HgCdTe₂ in R3m, rhombohedral
functional: HSE06
theoretical direct band gap: 0.59 eV

CdFeF₆ in P1̄, triclinic
functional: r2SCAN+U
highest magnetic moment on any atom: 3.36 Bohr magnetons
saturation magnetic polarisation Js: 0.43 T
energy gain of the FM state over the most stable alternative spin configuration: 4 meV per magnetic atom

Cs2SrSn4 in P21/m, temperature: 300, doping: 20
functional: r2SCAN's bands with HSE06's correction to the gap (with spin-orbit coupling)
theoretical bandgap including spin-orbit coupling (negative if the bands overlap): 1.18 eV

NiFe₂OsO₆ in R3, rhombohedral
functional: r²SCAN
mean atomic volume: 10 Å³ per atom

cobalt(II) oxide in P6₃/mmc, hexagonal
functional: r2SCAN+U
mean atomic volume: 10 Å³ per atom
observed: CoO (Fm-3m): volume = 9.65 Å³/atom (diffraction)

orthorhombic cadmium metastannate
functional: r²SCAN
E_form: -1.6 eV per atom

NbCo₃ in P6₃/mmc, hexagonal
functional: r²SCAN
mean atomic volume: 12 Å³ per atom

Ta₂CN in P4/mmm, tetragonal
functional: r²SCAN
E_form: -0.8 eV per atom

CaMg₃Mn₂N₄ in P3m1, trigonal
functional: HSE06
theoretical direct band gap: 1.90 eV

Hg₁₁Br₄Cl₂ in C2/m, monoclinic
functional: r2SCAN+D3
mass density: 9.15 g/cm3
decomposition energy ΔEd (compound minus competing phases): 14 meV/atom

LaRh₃B₂ in P6/mmm, hexagonal
functional: PBEsol
mean atomic volume: 13 Å³ per atom
observed: volume = 13.63 Å³/atom (diffraction)

RbCr₃S₅ in C2/m, monoclinic
functional: r²SCAN
theoretical direct band gap: 1.48 eV

Ba₂SmFe₃O₈ in P4/mmm, tetragonal
functional: r2SCAN+U
remark: 4f moments left out
magnetization M: 0.0 μB/atom

Mo₂FeSi₂ in P4/mbm, tetragonal
functional: r²SCAN
mass density: 7.40 g/cm3
decomposition energy ΔEd (compound minus competing phases): 108 meV/atom
atomization energy per atom: 5.32 eV per atom
D(EF): 0.34 per eV per atom

KAg₃F₆ in C2/m, monoclinic
functional: the learned potential PET-MAD, at its own relaxed structure and not DFT's
volume from machine-learning force field relaxation without DFT refinement: 19.12 Å³ per atom
MLIP formation energy of the MLIP-relaxed structure: -1.528 eV per atom
energy above hull (E_hull) from relaxation with only a machine learning interatomic potential: 131 meV/atom

BaMnCl5 in Pmmm
functional: r2SCAN+U
magnetization M: 0.0 μB/atom

CuBS₂ in Pmc2₁, orthorhombic
functional: HSE06
theoretical band-gap energy: 2.3 eV
observed: CuBS2 (I-42d): band gap = 3.61 eV (powder, UV-Vis diffuse reflectance)

Ba₂CO₄ in Pnma, orthorhombic
functional: r²SCAN
mass density: 5.88 g/cm3
decomposition energy ΔEd (compound minus competing phases): 45 meV/atom
atomization energy per atom: 5.79 eV per atom

Ba₂MnPt₃ in P6₃/mmc, hexagonal
functional: r2SCAN+rVV10
theoretical band-gap energy: 0.0 eV

Pt₆Be₂Al₇ in R3̄, rhombohedral
functional: r²SCAN
mean atomic volume: 15 Å³ per atom

Li4Mg3HgAs4 in P-43m
functional: PBEsol
E_form: -0.6 eV per atom

CsBeAlP₂ in I4̄m2, tetragonal
functional: r²SCAN
mass density: 3.39 g/cm3
decomposition energy ΔEd (compound minus competing phases): -15 meV/atom
atomization energy per atom: 3.64 eV per atom

TlInZr₂Te₄ in P3̄m1, trigonal
functional: r²SCAN
E_form: -0.8 eV per atom

La(CN₂)I in P2₁/m, monoclinic, compare: mixture
functional: RPBE
volume V from the Hammer–Hansen–Nørskov functional (RPBE): 26.67 Å³ per atom
E_form (GGA-RPBE): -0.889 eV per atom

HfFeSi₂ in Immm, orthorhombic
functional: r²SCAN
mean atomic volume: 14 Å³ per atom

Pb₂TiTcO₆ in Pc, monoclinic
functional: r2SCAN+U
magnetization M: 0.0 μB/atom

dimanganese boride in P6₂22, hexagonal
functional: r²SCAN
magnetization M: 0.0 μB/atom

Os₃As₂P₄ in Pnnm, orthorhombic
functional: r²SCAN
mean atomic volume: 16 Å³ per atom

K₄CrAgAs₃ in P2₁/m, monoclinic
functional: r²SCAN
theoretical band-gap energy: 1.1 eV

Cs₂AgAs₂O₇ in Imm2, orthorhombic
functional: r²SCAN
magnetization M: 0.0 μB/atom

ZrMoSi in Pnma, orthorhombic
functional: the RPA on formation and cohesion (on PBEsol's orbitals)
RPA cohesive energy: 6.32 eV per atom

CaMgSi₂As₄ in I4̄, tetragonal
functional: r²SCAN
magnetization M: 0.0 μB/atom